Computed values

With r2SCAN, we obtain for Zr₃C₂Cl₂ in P-3m1 an E_form of -1.52 eV atom⁻¹.
With r2SCAN, we obtain for Be₆Co in R-3 an E_form of -0.04 eV atom⁻¹.
With r²SCAN+rVV10, we obtain for Ga2Sb2Te5 in P-3m1 an E_form of -0.25 eV atom⁻¹.
With PBEsol, we obtain for B33 ZrNi in Cmcm an E_form of -0.48 eV atom⁻¹. Experimentally, ZrNi (Cmcm) has a formation enthalpy of -101 kJ/mol (298 K, direct synthesis calorimetry).
With r2SCAN, we obtain for BeZrSi in Pnma an E_form of -0.68 eV atom⁻¹.
Calculations on Be₂LiNOF₆ in P3₁21 with r²SCAN+D3 yield an E_form of -2.60 eV atom⁻¹.
Calculations on TiAlLaBaO₆ in F-43m with r²SCAN+U yield an E_form of -3.51 eV atom⁻¹.
With r²SCAN+rVV10, we obtain for Rb2TeSeS in Cc an E_form of -0.99 eV atom⁻¹.
Calculations on InZn₂PN₄ in Pmn2₁ with HSE06 yield an E_form of -0.36 eV atom⁻¹.
Calculations on InSi₂P in P2₁/m with r²SCAN+rVV10 yield an E_form of -0.13 eV atom⁻¹.
With r²SCAN+U, we obtain for Cr₃LaO₆ in Cmcm an E_form of -2.74 eV atom⁻¹.
Calculations on tantalum trisulfide in P2₁/m with vdW-DF3-opt2 yield an E_form of -0.89 eV atom⁻¹.
Calculations on ordered Mg₀.₅Cd₀.₅Te in I-42d with r²SCAN+rVV10 yield an E_form of -0.77 eV atom⁻¹.
Calculations on ordered Ge₀.₁Si₀.₉C in Pmm2 with r2SCAN yield an E_form of -0.23 eV atom⁻¹.
With r2SCAN, we obtain for CaMg₂C₃O₉ in Cc an E_form of -2.25 eV atom⁻¹.
With r2SCAN, we obtain for Hg₂ErLi in Fm-3m an E_form of -0.50 eV atom⁻¹.
With r²SCAN+rVV10, we obtain for Al₂Zn₇O₁₄H₁₄Br₆F₄ in P-1 an E_form of -1.54 eV atom⁻¹.
Calculations on GdTa7O19 in P-6c2 with r2SCAN yield an E_form of -3.20 eV atom⁻¹.
With HSE06, we obtain for titanium dioxide-II an E_form of -3.18 eV atom⁻¹. As measured, TiO2 (rutile, P42/mnm) has a formation enthalpy of -945 kJ/mol, or -3.26 eV/atom (298 K).
Calculations on NiTc₇ in P-6m2 with r2SCAN yield an E_form of -0.02 eV atom⁻¹.
Calculations on LaSr₃P₃ in R3c with r²SCAN+rVV10 yield an E_form of -1.46 eV atom⁻¹.
With r2SCAN, we obtain for Al₂Mn₅CrSi₁₀ in P2 an E_form of -0.20 eV atom⁻¹.
With r2SCAN, we obtain for α-tin selenide in Pnma an E_form of -0.46 eV atom⁻¹. Measurements on it find a formation enthalpy of -92 kJ/mol (298 K).
Calculations on IrW₅C₄ in P-6m2 with r2SCAN yield an E_form of -0.17 eV atom⁻¹.